Calculated properties

Compound; Symmetry; System; Functional; Remark; Result; expt.
ZnCu2; #139; biaxially strained by -1% in the (001) plane; GGA-PBE; without LO-TO splitting; maximum zone-center phonon frequency (no LO-TO splitting) 188 cm^-1; -
h-BN; #194; biaxially strained by -3% in the (0001) plane; HSE06@PBE; -; computed band gap 5.1 eV; unstrained BN (hexagonal, P63/mmc): band gap = 5.9 eV
Al2CS; R3m; -; r²SCAN+D3(BJ); -; computed band gap 1.3 eV; -
MgLaGa; #189; -; PBEsol+U; doubtful; N(E) within ~0.2 eV of E_F 0.354 states/eV per atom; -
TiSiO4; #187; -; r²SCAN; -; mean atomic volume 20 A^3/atom; -
wurtzite GaN; -; biaxially strained by +2.4% in the (10-10) plane; PET-OMAD-S+D3(BJ) (machine-learned potential); without LO-TO splitting; maximum zone-center phonon frequency (no LO-TO splitting) 647 cm^-1; unstrained GaN (P63mc): highest zone-centre phonon = 692 cm⁻¹ (300 K, inelastic x-ray scattering)
LiCu2H6; P321; -; GGA-PBEsol; -; formation enthalpy 0.1 eV atom⁻¹; -
MgZn3O4; P3m1; -; DFT-LDA; -; computed smallest direct gap 1.088 eV; Mg0.25Zn0.75O (alloy, wurtzite, P63mc): band gap = 3.8 eV (film, 300 K, optical absorption)
PbCl2; -; ultrathin sheet, +1.5% in-plane biaxial strain; PET-OMat-S (machine-learned potential); -; "energy difference ΔE with respect to the unstrained lattice 1.679 meV atom⁻¹; avg. in-plane σ_2D (tension > 0) 0.316 N/m"; -
GeSn2ZnO4; Imm2; at 3 GPa; r²SCAN+rVV10; -; "a 5.226 angstrom; lattice constant b 5.228 angstrom; lattice constant c 8.670 angstrom; D_calc 6.161 g/cm³; mean nearest-neighbour distance 2.045 angstrom"; -
SnIn; #12; -; revPBE; -; "N(E) within ~0.2 eV of E_F 0.493 states/eV per atom; mean Fermi speed 12.26 10⁵ m/s"; -
HfZrSn2S8; -; ultrathin sheet; GGA-PBEsol; -; electron affinity (EA) 6.3 eV; -